DFT results

According to rigid-ion Morse (force field), rhombohedral MgGeO$_{3}$ (R32) has a bulk modulus B of 197 GPa. As measured, MgGeO3 (ilmenite structure, R-3) has a bulk modulus of 187 GPa (isothermal, pressure derivative assumed 4, static compression).
According to DFT-HSE06, Pt2CuGa (P4/mmm) has an average DOS within approximately ±0.2 eV of the Fermi level of 0.167 states/eV per atom and an average electron speed at the Fermi level of 6.292 10⁵ m/s.
According to AM05, cubic CaZnAl$_{4}$ (F$\bar{4}$3m) (constrained to the CaMgAl$_{4}$ lattice) has a computed VBM–CBM gap of 0.00 eV.
At the r2SCAN+rVV10 level, SnPbCd2SeTe3 (Pm) shows a formation enthalpy of -0.42 eV/atom.
According to PET-MAD-S 1.6 (machine-learned potential), orthorhombic RbAgZnSe$_{2}$ (Cmme) has a Hill shear modulus of 5.92 GPa, a Young's modulus (Voigt–Reuss–Hill average) of 16.20 GPa, a VRH Poisson's ratio of 0.369, a polycrystalline longitudinal elastic wave velocity v$_{l}$ of 2.402 km/s, a shear sound speed (polycrystalline) of 1.095 km/s and a θ$_{D}$^el of 121.0 K.
At the PET-OMat-S (machine-learned potential) level, tetragonal ordered Rb$_{0.5}$Na$_{0.5}$ZnP (P4mm) shows a formation enthalpy of -0.39 eV/atom.
At the PET-MAD-S 1.6 (machine-learned potential) level, Hf2ZrPd3Zn6 (Imm2) shows a Hill shear modulus of 27.08 GPa, a Young's modulus (Voigt–Reuss–Hill average) of 75.87 GPa, a VRH Poisson's ratio of 0.401, a polycrystalline longitudinal elastic wave velocity v$_{l}$ of 4.018 km/s, a shear sound speed (polycrystalline) of 1.633 km/s and a θ$_{D}$^el of 219.3 K.
At the DFT-HSE06 level, B1 InN (uniaxially strained by +1% along [111]) shows a computed VBM–CBM gap of 0.96 eV. In experiments on unstrained InN (P63mc), the band gap is 0.7 eV (300 K, direct).
At the PBEsol+D3(BJ) level, B3 BeSe (at a pressure of 5 GPa) (remark: without LO-TO splitting) shows an ω$_{max}$(Γ) of 571 cm⁻¹. When BeSe (F-43m) is measured, the highest zone-centre phonon is 501 cm⁻¹ (film, Raman scattering).
At the DFT-HSE06 level, monoclinic Zn$_{2}$PbSeS$_{3}$ (Cm) shows an electron effective mass of 0.24 m_0.
At the PBEsol+D3(BJ) level, monoclinic ordered AgAlS$_{0.5}$Te$_{0.5}$Se (C2) (-0.5% (001) biaxial strain) shows a computed min. direct gap of 1.192 eV.
At the DFT-r2SCAN level, Co3Ni (Pm-3m) (at 1.5 GPa) shows an average DOS within approximately ±0.2 eV of the Fermi level of 0.756 states/eV per atom, an average electron speed at the Fermi level of 3.788 10⁵ m/s, a spin polarization near the Fermi level of -67.10 % and a maximum spin magnetic moment on a single atom of 1.962 μB.
At the HSE06+BSE level, tetragonal Ca$_{3}$ZnO$_{4}$ (I4/mmm) shows a refractive index at 589 nm including excitonic effects of 2.042.
At the TM level, cubic Mn$_{2}$CoSn (F$\bar{4}$3m) shows an average volume per atom of 13.9 Å³ per atom.
At the r2SCAN+D3(BJ)-ATM level, orthorhombic BaZn$_{2}$O$_{3}$ (Immm) shows an ε(0) of 22.9.
At the DFT-r2SCAN level, stannite Cu$_{2}$ZnGeTe$_{4}$ shows a computed VBM–CBM gap of 0.00 eV.
At the DFT-PBEsol level, tetragonal ordered ZnSn$_{0.5}$Ge$_{0.5}$N$_{2}$ (I$\bar{4}$) (uniaxially strained by -1% along [001]) (remark: without LO-TO splitting) shows an ω$_{max}$(Γ) of 699 cm⁻¹.
According to r2SCAN+D3(BJ), orthorhombic SO$_{2}$ (Aea2) (at a pressure of 3 GPa) has an average volume per atom of 14.7 Å³ per atom. Measurements on SO2 (Aea2) at ambient pressure find a volume of 18.45 Å³/atom (143 K, diffraction).
At the r2SCAN+rVV10 level, Mg$_{2}$Ni$_{3}$Si Laves phase shows a formation enthalpy of -0.43 eV/atom.
At the DFT-HSE06 level, Al5P4As (I-4m2) (-3.6% uniaxial strain along [100], other dimensions held) shows a computed VBM–CBM gap of 1.86 eV.
According to DFT-r2SCAN, tetragonal CaZnAgSi$_{2}$ (I$\bar{4}$m2) has an e-ph resistivity at 300 K (I ∥ ab) of 9.649 μΩ·cm, a c-axis electron-phonon resistivity at 300 K of 10.38 μΩ·cm, an electron-phonon coupling constant λ of 0.216 and an average distance an electron travels between collisions at 300 K of 21.29 nm.
At the OFR2 level, orthorhombic ordered TiRh$_{2}$Si$_{0.5}$Ge$_{0.5}$ (Cmmm) shows an average volume per atom of 13.7 Å³ per atom.
According to HISS+SOC, tetragonal Au$_{6}$Ag (P4/mmm) has an average DOS within approximately ±0.2 eV of the Fermi level of 0.201 states/eV per atom.
According to PET-MAD-S 1.6 (machine-learned potential), orthorhombic BaAu$_{2}$SiSe$_{4}$ (I222) has a lowest zone-centre optic mode frequency (negative when imaginary) of 28.79 cm⁻¹, a lattice thermal conductivity (κ$_{xx}$ + κ$_{yy}$ + κ$_{zz}$)/3 at 300 K of 0.920 W/(m·K) and an average κ$_{L}$ at 300 K (isotopically pure) of 0.932 W/(m·K).
According to DFT-HSE06, tetragonal MgNiP (I4/mmm) (remark: doubtful: it includes the strain energy of another functional's geometry) has a formation enthalpy of -0.66 eV/atom.
According to DFT-HSE06, tetragonal ordered LaRuGe$_{0.5}$Si$_{0.5}$ (P4mm) has a lowest zone-centre optic mode frequency (negative when imaginary) of 98.33 cm⁻¹.
At the DFT-PBEsol level, cubic Ag$_{3}$Sn (Pm$\bar{3}$m) shows an average volume per atom of 18.2 Å³ per atom. In experiments on Ag3Sn (Pmmn), the volume is 18.49 Å³/atom (diffraction).
At the PET-OMat-S (machine-learned potential) level, monoclinic AlB$_{3}$N$_{3}$P (Cm) shows an average volume per atom of 10.0 Å³ per atom.
At the PET-MAD-S 1.6 (machine-learned potential) level, orthorhombic Fr$_{2}$BiP$_{2}$ (Fmmm) shows an average volume per atom of 43.5 Å³ per atom.
At the DFT-PBEsol level, monoclinic Cu$_{2}$ZnIn$_{2}$Se$_{2}$S$_{3}$ (Cm) shows a Hill shear modulus of 26.02 GPa, a Young's modulus (Voigt–Reuss–Hill average) of 69.47 GPa, a maximum zone-centre phonon frequency ω$_{max}$ of the modelled cell of 326.4 cm⁻¹, an E$_{mix}$ (ref. Cu$_{2}$ZnIn$_{2}$S$_{5}$ and Cu$_{2}$ZnIn$_{2}$Se$_{5}$, both Cm) of 3.196 meV per atom, a VRH Poisson's ratio of 0.335 and a polycrystalline longitudinal elastic wave velocity v$_{l}$ of 4.501 km/s.
At the SCAN level, TaMoPtNi (Pmmm) shows a formation enthalpy of -0.43 eV/atom.
According to DFT-PBEsol, HfPtGe2 (P4/nmm) (on the lattice of HfCoGe2) has a lowest zone-centre optic mode frequency (negative when imaginary) of 75.67 cm⁻¹.